Q: What does r2SCAN+SOC give for Mo2WH3 (Cmcm)?
A: The theoretical energy gap is 0.00 eV.

Q: What does HSEsol give for epsilon-FeSi-type NiSi (uniaxial strain ∥ [111]: +1.2%)?
A: The volume per atom is 10.9 Å3/atom.
As measured, unstrained NiSi (Pnma) has a volume of 12.09 Å³/atom (diffraction).

Task: estimate the DFT (PBEsol) result for cubic Li6PO5I (F-43m, no. 216).
Answer: Voigt–Reuss–Hill shear modulus 36.46 GPa, Young's modulus E in the Hill approximation 90.82 GPa, C11 104.6 GPa, C12 36.92 GPa and C44 38.32 GPa

Q: What does DFT (PBEsol) give for zincblende CdS (uniaxial strain ∥ [001]: -0.5%)?
A: The energy relative to the unstrained structure is 0.065 meV/atom and the uniaxial stress (tension positive) is -0.157 GPa.

Q: What does DFT (PBEsol) give for orthorhombic Si2CGe (Pmm2, no. 25) (uniaxial strain ∥ [010]: -0.75%) (remark: doubtful: the k-mesh, or the interpolation on it, may be too coarse)?
A: The a is 3.377 Å, the lattice constant b is 3.543 Å, the cell parameter along the c axis is 5.124 Å, the shortest Ge nearest-neighbour distance is 2.075 Å, the first-shell Ge bond distance (max.) is 2.334 Å and the average transverse strain is 0.236 %.

Q: What does HISS give for monoclinic ordered Ge2.5Si1.5C3 (Cm, no. 8)?
A: The volume per atom is 12.5 Å3/atom.

Q: What does TM give for tetragonal MgPb4TeSe4 (I4/m, no. 87)?
A: The orientationally averaged effective hole mass (harmonic average) is 0.303 m_0.

Task: estimate the HSE06 hybrid DFT result for cubic IrRuMnNb (F-43m, no. 216) (remark: without LO-TO splitting).
Answer: maximum zone-center phonon frequency (no LO-TO splitting) 248 cm⁻¹

Q: What does SCAN+rVV10 give for monoclinic AuTlI2 (C2/m, no. 12) (uniaxial strain ∥ [001]: -1%)?
A: The theoretical energy gap is 1.53 eV.

Task: estimate the DFT (PBEsol) result for rhombohedral InSr2NaBr6 (R3, no. 146).
Answer: formation energy per atom -1.81 eV atom⁻¹

Task: estimate the HSE06 hybrid DFT result for rhombohedral Ga5N4Sb (R3m, no. 160).
Answer: volume per atom 14.4 Å3/atom

Task: estimate the r2SCAN meta-GGA result for orthorhombic LaSe2 (Immm, no. 71) (+1.5% (010) biaxial strain).
Answer: low-frequency dielectric constant 16.0

Q: What does DFT (PBEsol) give for rhombohedral Zn5Pb2S5Te2 (R3m, no. 160) (remark: without LO-TO splitting)?
A: The maximum zone-center phonon frequency (no LO-TO splitting) is 326 cm⁻¹.

Q: What does PET-OMAD-S (machine-learned potential) give for triclinic InTlBr2Cl (P1, no. 1)?
A: The formation energy per atom is -0.92 eV atom⁻¹.

Q: What does RS-DDH give for tetragonal Zn3S2Te (I-4m2, no. 119)?
A: The theoretical energy gap is 2.16 eV.

Task: estimate the PET-MAD-S 1.6 (machine-learned potential) result for hexagonal TlKSi (P-6m2, no. 187).
Answer: incompressibility 25 GPa

Q: What does r2SCANh give for cubic ordered Mg0.75Zn0.25O (Pm-3m, no. 221) (uniaxial strain ∥ [111]: -3%)?
A: The theoretical energy gap is 4.08 eV.

Q: What does HSE06 hybrid DFT give for orthorhombic TaTiN2 (Pmmn, no. 59) (with the lattice vectors of TiMoN2)?
A: The theoretical energy gap is 0.00 eV.

Q: What does HSE06 hybrid DFT give for tetragonal WCo2Si3 (P-4m2, no. 115)?
A: The formation energy per atom is -0.20 eV atom⁻¹.

Q: What does SevenNet-0 (machine-learned potential) give for TiV2Sn (Ama2)?
A: The volume per atom is 16.1 Å3/atom.

Q: What does PET-MAD-S 1.6 (machine-learned potential) give for orthorhombic AlGaBSb3 (Imm2, no. 44)?
A: The formation energy per atom is 0.07 eV atom⁻¹.

Task: estimate the PET-OMAD-S (machine-learned potential) result for tetragonal B2PSb (I-42d, no. 122).
Answer: volume per atom 14.3 Å3/atom

Q: What does HSE12s give for monoclinic HgSnSrO2Br2 (Cm, no. 8) (with the lattice vectors of SrSnHgO2Cl2)?
A: The theoretical energy gap is 3.11 eV.

Q: What does HSE06+D3(BJ) give for tetragonal Nb3Te2 (I4/mmm, no. 139)?
A: The formation energy per atom is -0.47 eV atom⁻¹.

Task: estimate the PET-OMat-S (machine-learned potential) result for rhombohedral CrSbF6 (R-3, no. 148) (+1.5% shear deformation between [1-100] and [0001]).
Answer: lowest zone-center optical phonon frequency (negative if imaginary) 38.64 cm⁻¹

Task: estimate the optPBE-vdW result for cubic AuPdNb6 (Pm-3, no. 200).
Answer: formation energy per atom -0.12 eV atom⁻¹

Task: estimate the MACE-MPA-0 (machine-learned potential) result for monoclinic Al4Au4VNb3 (C2/m, no. 12).
Answer: incompressibility 145 GPa

Q: What does DFT (PBEsol) give for YScCdAg (F-43m)?
A: The Debye temperature derived from elastic moduli is 233.8 K.

Task: estimate the DFT-LDA result for osbornite (TiN) (+1.5% (001) biaxial strain).
Answer: average DOS within approximately ±0.2 eV of the Fermi level 0.406 states/eV per atom, mean carrier speed at the Fermi energy 7.194 10⁵ m/s, Drude plasma energy ħω_p averaged over directions 7.826 eV, Drude ħω_p (ab-plane component) 7.755 eV, c-axis unscreened plasma energy 7.966 eV and orientation-averaged ρλ product 5.989 10⁻¹⁶ Ω m²
In experiments on unstrained TiN (Fm-3m), the plasma energy is 7 eV.

Task: estimate the HISS result for ScRhNiIn (F-43m).
Answer: average DOS within approximately ±0.2 eV of the Fermi level 0.540 states/eV per atom and mean carrier speed at the Fermi energy 5.653 10⁵ m/s

Task: estimate the OFR2 result for Ti2TaSn (Ama2) (remark: doubtful: it includes the strain energy of another functional's geometry).
Answer: formation energy per atom -0.22 eV atom⁻¹

Q: What does MGGAC give for K2Na2SeTe (P4mm)?
A: The electron effective mass is 0.30 m_0.